{"compound": "ordered In0.5Ga0.5Sb", "space_group": "P-4m2, tetragonal", "system": "under +5.4% shear between [110] and [001]", "method": "PET-MAD-S 1.6 (machine-learned potential)", "remark": "without LO-TO splitting", "highest phonon wavenumber at q = 0 (without LO–TO splitting) [cm^-1]": 213}
{"compound": "Sr2LiO2Br", "space_group": "R-3m", "method": "DFT-r2SCAN", "remark": "without LO-TO splitting", "highest phonon wavenumber at q = 0 (without LO–TO splitting) [cm^-1]": 809}
{"compound": "Ga3AlN3As", "space_group": "P3m1, trigonal", "method": "DFT-r2SCAN", "remark": "without LO-TO splitting", "highest phonon wavenumber at q = 0 (without LO–TO splitting) [cm^-1]": 725}
{"compound": "LiCuAl2Se4 (lithium copper aluminum selenide)", "space_group": "I-4, tetragonal", "method": "vdW-DF2", "remark": "without LO-TO splitting", "highest phonon wavenumber at q = 0 (without LO–TO splitting) [cm^-1]": 350}
{"compound": "Sc3As2S", "space_group": "P-3m1, trigonal", "system": "(0001) plane strained biaxially by +2.4%", "method": "DFT-r2SCAN", "remark": "without LO-TO splitting", "highest phonon wavenumber at q = 0 (without LO–TO splitting) [cm^-1]": 278}
{"compound": "ordered Mg0.5Hg0.5S", "space_group": "P-4m2, tetragonal", "method": "PET-OMAD-S (machine-learned potential)", "remark": "without LO-TO splitting", "highest phonon wavenumber at q = 0 (without LO–TO splitting) [cm^-1]": 346}
{"compound": "PbSnSSe", "space_group": "R3m, rhombohedral", "system": "uniaxially strained by +0.8% along [1-100]", "method": "CHGNet 0.3.0 (machine-learned potential)", "remark": "doubtful: the cells may differ in a second way, such as a distortion that only some of them made, so their differences needn't come from the stated change; without LO-TO splitting", "highest phonon wavenumber at q = 0 (without LO–TO splitting) [cm^-1]": 157}
{"compound": "LiTl2AlF6", "space_group": "Fm-3m", "method": "DFT-PBEsol", "remark": "without LO-TO splitting", "highest phonon wavenumber at q = 0 (without LO–TO splitting) [cm^-1]": 526}
{"compound": "intermetallic BaInGa3", "space_group": "I-4m2, tetragonal", "system": "(001) plane strained biaxially by +3%", "method": "DFT-HSE06", "remark": "without LO-TO splitting", "highest phonon wavenumber at q = 0 (without LO–TO splitting) [cm^-1]": 197}
{"compound": "L12 ZrPt3", "system": "+1.5% biaxial (001) strain at constant perpendicular cell length", "method": "MACE-MPA-0 (machine-learned potential)", "remark": "without LO-TO splitting", "highest phonon wavenumber at q = 0 (without LO–TO splitting) [cm^-1]": 171}
{"compound": "TiRu5Si4 (titanium ruthenium silicide)", "space_group": "P4/mmm, tetragonal", "method": "MACE-MPA-0 (machine-learned potential)", "remark": "without LO-TO splitting", "highest phonon wavenumber at q = 0 (without LO–TO splitting) [cm^-1]": 403}
{"compound": "intermetallic Pt2Cu3", "space_group": "R-3m, rhombohedral", "method": "SevenNet-l3i5 (machine-learned potential)", "remark": "without LO-TO splitting", "highest phonon wavenumber at q = 0 (without LO–TO splitting) [cm^-1]": 254}
{"compound": "intermetallic TaRuRhNi", "space_group": "Pmmm, orthorhombic", "method": "MACE-MPA-0 (machine-learned potential)", "remark": "without LO-TO splitting", "highest phonon wavenumber at q = 0 (without LO–TO splitting) [cm^-1]": 214}
{"compound": "intermetallic Rh2In3", "space_group": "P-3m1, trigonal", "method": "DFT-r2SCAN", "remark": "without LO-TO splitting", "highest phonon wavenumber at q = 0 (without LO–TO splitting) [cm^-1]": 195}
{"compound": "Rb2PdOSe", "space_group": "Imm2, orthorhombic", "method": "DFT-HSE06", "remark": "without LO-TO splitting", "highest phonon wavenumber at q = 0 (without LO–TO splitting) [cm^-1]": 423}
{"compound": "ordered Si1.5Ge0.5C", "space_group": "Imm2, orthorhombic", "method": "DFT-r2SCAN", "remark": "without LO-TO splitting", "highest phonon wavenumber at q = 0 (without LO–TO splitting) [cm^-1]": 741}
{"compound": "BiSeI (bismuth selenoiodide)", "space_group": "P63mc, hexagonal", "method": "PET-OMAD-S+D3(BJ) (machine-learned potential)", "remark": "without LO-TO splitting", "highest phonon wavenumber at q = 0 (without LO–TO splitting) [cm^-1]": 179, "experiment": "BiSeI (Pnma): highest zone-centre phonon = 181 cm⁻¹ (film, Raman)"}
{"compound": "Sr2ScO3Cl", "space_group": "P4/nmm, tetragonal", "system": "uniaxially strained by -3% along [110]", "method": "DFT-r2SCAN", "remark": "without LO-TO splitting", "highest phonon wavenumber at q = 0 (without LO–TO splitting) [cm^-1]": 652}
{"compound": "In2Ga2PAs3", "space_group": "R3m, rhombohedral", "system": "(10-10) plane strained biaxially by +2%", "method": "PET-OMAD-S (machine-learned potential)", "remark": "without LO-TO splitting", "highest phonon wavenumber at q = 0 (without LO–TO splitting) [cm^-1]": 306}
{"compound": "In2PbF4", "space_group": "I4/mmm", "method": "r2SCAN+rVV10", "remark": "without LO-TO splitting", "highest phonon wavenumber at q = 0 (without LO–TO splitting) [cm^-1]": 338}
{"compound": "Cu2CdSnSSe3", "space_group": "Cm", "system": "+3% uniaxial strain along [010], other dimensions held", "method": "DFT-PBEsol", "remark": "without LO-TO splitting", "highest phonon wavenumber at q = 0 (without LO–TO splitting) [cm^-1]": 295}
{"compound": "intermetallic YAg4Al", "space_group": "F-43m, cubic", "method": "DFT-PBEsol", "remark": "without LO-TO splitting", "highest phonon wavenumber at q = 0 (without LO–TO splitting) [cm^-1]": 270}
{"compound": "BeZn5SSe5", "space_group": "Pm, monoclinic", "system": "P = 0.5 GPa", "method": "DFT-PBEsol", "remark": "without LO-TO splitting", "highest phonon wavenumber at q = 0 (without LO–TO splitting) [cm^-1]": 484}
{"compound": "Al4RhNi", "space_group": "I422", "method": "HSE12s", "remark": "without LO-TO splitting", "highest phonon wavenumber at q = 0 (without LO–TO splitting) [cm^-1]": 379}